Simulation summary

Task: estimate the GGA-PBEsol result for trigonal BaRuSbO₆ (P312).
Answer: magnetization M 0.33 μB/atom

Task: estimate the DFT-LDA result for K2FeSe2O6 (R-3m).
Answer: magnetization M 0.36 μB/atom

Q: What does WC give for monoclinic Ni₂Fe (P2/m) (+5.4% shear strain between [010] and [001])?
A: The magnetization M is 1.31 μB/atom.
In experiments on unstrained Ni2Fe (alloy, Fm-3m), the saturation moment per atom is 1.444 μB (2 K, SQUID).

Task: estimate the rev-vdW-DF2 result for orthorhombic VBr₂I (Ama2) (spins 90° spiral).
Answer: magnetization M 0.00 μB/atom

Q: What does HISS give for ZnCdMnNbO6 (P1) (spins alternating (100) planes)?
A: The magnetization M is 0.00 μB/atom.

Task: estimate the rMS-RPBEl result for Fe14CoNi (I4/mmm) (+2% biaxial strain in the (001) plane).
Answer: magnetization M 2.37 μB/atom

Q: What does r2SCAN+D3(BJ) give for hexagonal WRe₂S₄Se₂ (P6̄m2) (remark: doubtful)?
A: The magnetization M is 0.13 μB/atom.

Q: What does HSE give for cubic plutonium (Fm3̄m) (remark: not the ground state)?
A: The magnetization M is 5.62 μB/atom.

Q: What does HSE give for trigonal Ti₉Mn₃CN₂ (P3̄m1)?
A: The magnetization M is 0.56 μB/atom.

Task: estimate the GGA-PBEsol result for FeCo3Pd (P-1) (+0.5% uniaxial strain along [010]).
Answer: magnetization M 1.58 μB/atom

Q: What does HSE give for CaMn2O3 (Cmmm) (on the lattice of CaCu2O3)?
A: The magnetization M is 1.29 μB/atom.

Task: estimate the GGA-PBEsol result for orthorhombic FePt₃B₄ (Pmm2).
Answer: magnetization M 0.10 μB/atom

Task: estimate the WC result for AlB2-type chromium diboride (+2% biaxial strain in the (0001) plane).
Answer: magnetization M 0.22 μB/atom

Task: estimate the HSE result for Mn5CoSn6 (Immm).
Answer: magnetization M 1.74 μB/atom

Task: estimate the GGA-PBEsol result for monoclinic Zr₄HfCrN₆ (C2/m).
Answer: magnetization M 0.11 μB/atom

Task: estimate the HSE result for trigonal Mo₂Re₂S₃Te₅ (P3m1).
Answer: magnetization M 0.11 μB/atom

Q: What does r2SCAN+rVV10 give for tetragonal Mn₇Cr (I4/mmm) (remark: doubtful)?
A: The magnetization M is 2.89 μB/atom.

Task: estimate the r²SCAN result for triclinic Rh₄Pt₆Ni₂CuAu₃ (P1) (remark: doubtful).
Answer: magnetization M 0.49 μB/atom

Task: estimate the HSE06+D3(BJ) result for VClBr3 (Pmn21) (at 1.5 GPa).
Answer: magnetization M 0.20 μB/atom

Task: estimate the r²SCAN result for TbHO2 (P21/m).
Answer: magnetization M 1.50 μB/atom

Q: What does DFT-LDA give for tetragonal Mn₂FeIr₂CoGa₂ (P4̄m2)?
A: The magnetization M is 0.89 μB/atom.

Q: What does DFT-LDA give for CrPt2 (Immm) (on the lattice of NbPt2)?
A: The magnetization M is 0.30 μB/atom.

Task: estimate the DFT-LDA result for MoMnAs (P4/nmm) (remark: not the ground state).
Answer: magnetization M 0.79 μB/atom

Q: What does GGA-PBEsol give for monoclinic CoRu₂PdGe₄ (Pm)?
A: The magnetization M is 0.04 μB/atom.

Task: estimate the DFT-LDA result for orthorhombic Mn₂Ni₃Au₃ (Pmmm).
Answer: magnetization M 1.14 μB/atom

Q: What does LDA (VWN) give for tetragonal GdZrSb (I4/mmm) (at 4 GPa)?
A: The magnetization M is 2.44 μB/atom.

Q: What does GGA-PBEsol give for cubic MoNi₇ (Fm3̄m)?
A: The magnetization M is 0.16 μB/atom.

Task: estimate the rev-vdW-DF2 result for monoclinic VSn₂Se₆ (C2/m) (+3% uniaxial strain along [010]).
Answer: magnetization M 0.09 μB/atom

Q: What does HSE give for tetragonal MnCuNi₂Al₄ (P4/mmm)?
A: The magnetization M is 0.39 μB/atom.

Q: What does optPBE-vdW give for orthorhombic V₂Cr₂Al₅ (Immm) (-1% biaxial strain in the (001) plane)?
A: The magnetization M is 0.19 μB/atom.

Q: What does SOGGA give for tetragonal Ti₄CoPd (P4/mmm)?
A: The magnetization M is 0.07 μB/atom.

Task: estimate the SCAN+rVV10 result for orthorhombic VW₃O₈ (Immm).
Answer: magnetization M 0.07 μB/atom